Simulation summary

Calculations on CsLaO2 (space group P63/mmc) with r²SCAN+D4 (remark: without LO-TO splitting) yield a top zone-centre optical mode of 434 1/cm.
With DFT (r2SCAN), we obtain for InAl₃P₂SbAs (space group Amm2) (at 6 GPa) (remark: without LO-TO splitting) a top zone-centre optical mode of 435 1/cm.
Calculations on RhAsSe (space group P213) (at 10 GPa) with HSE12s (remark: without LO-TO splitting) yield a top zone-centre optical mode of 323 1/cm.
Calculations on BaInGeH (space group P3m1) (on the lattice of SrInGeH) with HISS (remark: without LO-TO splitting) yield a top zone-centre optical mode of 1112 1/cm.
Calculations on L12 Pt₃Ga with hybrid DFT (HSE06) (remark: without LO-TO splitting) yield a top zone-centre optical mode of 200 1/cm.
Calculations on NbRh₃ (space group Pm3̄m) (-3% biaxial strain in the (111) plane) with DFT (PBEsol) (remark: without LO-TO splitting) yield a top zone-centre optical mode of 276 1/cm.
Calculations on Sr₂MnO₂Cl₂ (space group I4/mmm) (+0.8% uniaxial strain along [001]) with DFT (PBEsol) (remark: without LO-TO splitting) yield a top zone-centre optical mode of 512 1/cm.
With PET-OMAD-S (machine-learned potential), we obtain for chalcopyrite ZnSnSb₂ (+3.6% biaxial strain in the (001) plane) (remark: without LO-TO splitting) a top zone-centre optical mode of 187 1/cm.
With PET-OMat-S (machine-learned potential), we obtain for In₇P₂As₂Sb₃ (space group R3m) (+1.2% uniaxial strain along [0001]) (remark: without LO-TO splitting) a top zone-centre optical mode of 280 1/cm.
With MACE-MPA-0 (machine-learned potential), we obtain for Si2Ge3C (space group Imm2) (+1% biaxial strain in the (001) plane, other dimensions held) (remark: without LO-TO splitting) a top zone-centre optical mode of 462 1/cm.
With DFT (PBEsol), we obtain for WGe2 (space group I4/mmm) (+2% biaxial strain in the (001) plane) (remark: without LO-TO splitting) a top zone-centre optical mode of 269 1/cm.
Calculations on GaB₃P₂Sb₂ (space group Cmm2) with PET-OMAD-S (machine-learned potential) (remark: without LO-TO splitting) yield a top zone-centre optical mode of 632 1/cm.
Calculations on Zn₂InGa₃O₈ (space group R3̄m) with MACE-MPA-0 (machine-learned potential) (remark: without LO-TO splitting) yield a top zone-centre optical mode of 618 1/cm.
With DFT (PBEsol), we obtain for Ni₇Cu (space group Fm3̄m) (on the lattice of Pd7Cu) (remark: without LO-TO splitting) a top zone-centre optical mode of 125 1/cm.
Calculations on Rb₅AuO₂Te (space group P4/mmm) (on the lattice of Rb5AgO2Te) with DFT (r2SCAN) (remark: without LO-TO splitting) yield a top zone-centre optical mode of 574 1/cm.
With r²SCAN+rVV10, we obtain for LiGaTe₂ (space group P3m1) (remark: without LO-TO splitting) a top zone-centre optical mode of 446 1/cm. Experimentally, LiGaTe2 (I-42d) has a highest zone-centre phonon of 340 cm⁻¹ (Raman and infrared spectra).
With hybrid DFT (HSE06), we obtain for Ti₂PtSi₂ (space group Immm) (remark: without LO-TO splitting) a top zone-centre optical mode of 530 1/cm.
Calculations on Sc2O2Se (space group P-3m1) with rVV10 (remark: without LO-TO splitting) yield a top zone-centre optical mode of 483 1/cm.
Calculations on AlPS₄ (space group I4̄) with r²SCAN+D3(BJ) (remark: without LO-TO splitting) yield a top zone-centre optical mode of 552 1/cm.
Calculations on AgTaCl₆ (space group R3̄) (-0.75% biaxial strain in the (0001) plane) with PET-OMAD-S+D3(BJ) (machine-learned potential) (remark: without LO-TO splitting) yield a top zone-centre optical mode of 375 1/cm.
With DFT (r2SCAN), we obtain for Lu₄SnC₂Sb (space group P6̄m2) (remark: without LO-TO splitting) a top zone-centre optical mode of 523 1/cm.
Calculations on La₄Si₃GeO₁₄ (space group Pm) (on the lattice of Y4Si3GeO14) with DFT (PBEsol) (remark: without LO-TO splitting) yield a top zone-centre optical mode of 1049 1/cm.
Calculations on RbCaCO3F (space group P-6m2) with r²SCAN+D3(BJ) (remark: without LO-TO splitting) yield a top zone-centre optical mode of 1481 1/cm.
With DFT (LDA), we obtain for Sr₃Ga₂O₆ (space group I4/mmm) (remark: without LO-TO splitting) a top zone-centre optical mode of 657 1/cm.